{"compound": "Au4In3Ga4", "space_group": "Immm", "method": "r²SCAN", "unscreened plasma energy of free electrons [eV]": 6.37, "least unscreened plasma energy over polarisations [eV]": 5.46, "lowest plasmon [eV]": 10.57, "plasmonic quality −ε1/ε2 at 633 nm": 1.1, "sunlight absorbed by an opaque piece [%]": 20, "daylight through a 10 nm film [%]": 16}
{"compound": "Ba8SrIn4N", "space_group": "I4/m", "method": "r²SCAN", "formation energy [eV per atom]": -0.48}
{"compound": "Pb2YbSbO6", "space_group": "C2/m", "method": "r²SCAN", "electron mass (at 14° from [10−1]) [m_e]": 10, "electron mass (at 20° from [101]) [m_e]": 29, "electron mass (along b) [m_e]": 29}
{"compound": "NaBr3", "space_group": "Pnma", "method": "r2SCAN+rVV10 shifted to the HSE06 gap", "refractive index at 589 nm (along a)": 2.72, "refractive index at 589 nm (along b)": 1.66, "refractive index at 589 nm (along c)": 2.42}
{"compound": "ZnIn3", "space_group": "R-3m", "method": "r²SCAN", "width of hyperbolic range [eV]": 0.00, "mean interband ε2 from 800 to 2500 nm": 24}
{"compound": "Ba2OBrF", "space_group": "P3m1", "method": "r2SCAN+rVV10 shifted to the HSE06 gap", "refractive index at 589 nm (across c)": 1.78, "refractive index at 589 nm (along c)": 1.81}
{"compound": "Li2Mn3GaO8", "space_group": "C2/m", "method": "r2SCAN+U", "nearest neighbours (Mn–O) [Å]": 1.90, "nearest neighbours (Li–O) [Å]": 1.94, "nearest neighbours (Ga–O) [Å]": 1.98}
{"compound": "BaIrSn2", "space_group": "Cmcm", "method": "r²SCAN", "elastic constant (C11) [GPa]": 131, "elastic constant (C12) [GPa]": 37.7, "elastic constant (C13) [GPa]": 71.1, "elastic constant (C22) [GPa]": 77.3, "elastic constant (C23) [GPa]": 39.8, "elastic constant (C33) [GPa]": 111}
{"compound": "Li4PbMnO6", "space_group": "C2", "method": "r2SCAN+U", "largest spin moment within a sphere [μB]": 2.66}
{"compound": "MgAu2Zn4", "space_group": "R-3m", "method": "r²SCAN", "wavelength (dip in reflectance) [nm]": 510, "reflectance (dip in reflectance) [%]": 55}
{"compound": "Mg2PtAg", "space_group": "Fm-3m", "method": "r²SCAN", "reflectance (450 nm) [%]": 68, "reflectance (550 nm) [%]": 61, "reflectance (633 nm) [%]": 81, "reflectance (650 nm) [%]": 83}
{"compound": "KBaBiPoO6", "space_group": "P21/m", "method": "r²SCAN", "electrons per atom (filled shells, K 3p)": 6.0, "band centre from the Fermi level (filled shells, K 3p) [eV]": -12.94, "electrons per atom (filled shells, Ba 5p)": 5.9, "band centre from the Fermi level (filled shells, Ba 5p) [eV]": -11.49, "electrons per atom (filled shells, Bi 6s)": 1.6, "band centre from the Fermi level (filled shells, Bi 6s) [eV]": -8.17}
{"compound": "Zr2Ti4Zn3N3", "space_group": "C2/c", "method": "r²SCAN", "electrons per atom (filled shells, N 2p)": 4.1, "band centre from the Fermi level (filled shells, N 2p) [eV]": -5.37}
{"compound": "V6PtGa", "space_group": "Pm-3", "method": "r²SCAN", "electrons per atom (filled shells, V 3d)": 4.0, "band centre from the Fermi level (filled shells, V 3d) [eV]": -1.66, "electrons per atom (filled shells, Pt 5d)": 8.7, "band centre from the Fermi level (filled shells, Pt 5d) [eV]": -4.93, "electrons per atom (filled shells, Ga 4s)": 1.2, "band centre from the Fermi level (filled shells, Ga 4s) [eV]": -7.49}
{"compound": "In3Al2F9", "space_group": "R-3c", "method": "r2SCAN+SOC", "valence spin splitting [meV]": 0.00, "valence spin splitting coefficient α [eV Å]": 0.00, "conduction spin splitting [meV]": 0.00, "conduction spin splitting coefficient α [eV Å]": 0.00}
{"compound": "Ni2RhCu2", "space_group": "C2/m", "method": "r²SCAN", "field gradient Vzz (Cu) [×10²¹ V/m²]": 0.72, "field gradient's asymmetry (Cu)": 0.84, "quadrupole coupling size (Cu) [MHz]": 3.81, "highest NQR line (Cu) [MHz]": 2.12}
{"compound": "ZrPd6Cu5", "space_group": "Cmmm", "method": "r²SCAN", "formation energy [eV per atom]": -0.33}
{"compound": "CPO-27-Ni (C8H2Ni2O6)", "method": "r2SCAN+rVV10", "net magnetic moment [μB per atom]": 0.00}
{"compound": "Au4InBi2Sb", "space_group": "I4/mmm", "method": "r2SCAN+rVV10", "states at the Fermi level [per eV per atom]": 0.46}
{"compound": "Ba2GeTe2F2", "space_group": "P-4m2", "method": "r2SCAN+SOC", "valence spin splitting [meV]": 290, "conduction spin splitting [meV]": 0.00, "conduction spin splitting coefficient α [eV Å]": 0.08}
{"compound": "Ba2ZnGa5", "space_group": "Cmcm", "method": "r²SCAN", "colour CIELAB (L*)": 78, "colour CIELAB (a*)": -1, "colour CIELAB (b*)": 0.00, "colour CIELAB (C*)": 1}
{"compound": "La6Mg5Zn", "space_group": "Cmmm", "method": "r²SCAN", "colour CIELAB (L*)": 82, "colour CIELAB (a*)": 2, "colour CIELAB (b*)": 0.00, "colour CIELAB (C*)": 2}
{"compound": "C4H4CdCl2N6", "space_group": "C2/c", "method": "r2SCAN+rVV10", "hole density of states mass [m_e]": 4.3, "effective density of valence states at 300 K [per cm³]": 2.3e+20, "distance to the next valence band [eV]": 0.00}
{"compound": "B2 uranium arsenide", "method": "r²SCAN", "volume [Å³ per atom]": 22.2, "experiment": "UAs (Fm-3m): volume 23.96 Å³/atom (diffraction)"}
{"compound": "Sr3Cd8Ge4", "space_group": "I4/mmm", "method": "r²SCAN", "volume [Å³ per atom]": 24.4}
{"compound": "Lu2MgS4", "space_group": "Fd-3m", "method": "r²SCAN", "field gradient Vzz (Lu) [×10²¹ V/m²]": 0.64, "field gradient's asymmetry (Lu)": 0.00, "quadrupole coupling size (Lu) [MHz]": 53.7, "highest NQR line (Lu) [MHz]": 11.5, "field gradient Vzz (Mg) [×10²¹ V/m²]": 0.00, "field gradient Vzz (S) [×10²¹ V/m²]": 2.67}
{"compound": "Tl3Cu2PdBr8", "space_group": "P-3m1", "method": "r2SCAN+rVV10", "site moments (Cu) [μB]": 0.03, "site moments (Pd) [μB]": 0.28}
{"compound": "CaLaF5", "space_group": "C2/c", "method": "r2SCAN shifted to the HSE06 gap", "refractive index at 589 nm (at 39° from a)": 1.53, "refractive index at 589 nm (along b)": 1.56, "refractive index at 589 nm (at 42° from c)": 1.57}
{"compound": "BaTa12S16", "space_group": "Cm", "method": "r²SCAN", "states at Fermi level with spin-orbit coupling [per eV per atom]": 0.09}
{"compound": "UICl2", "space_group": "Cmcm", "method": "HSE", "calculated least direct gap [eV]": 2.24}
{"compound": "CuFeCr2O7", "space_group": "P1", "method": "r2SCAN+U", "electrons per atom (filled shells, O 2p)": 4.9, "band centre from the valence band top (filled shells, O 2p) [eV]": -4.05}
{"compound": "La2Ag2In3", "space_group": "C2/m", "method": "r²SCAN", "mean Bader basin volume (La) [Å³]": 25.3, "mean Bader basin volume (Ag) [Å³]": 25.1, "mean Bader basin volume (In) [Å³]": 26.4}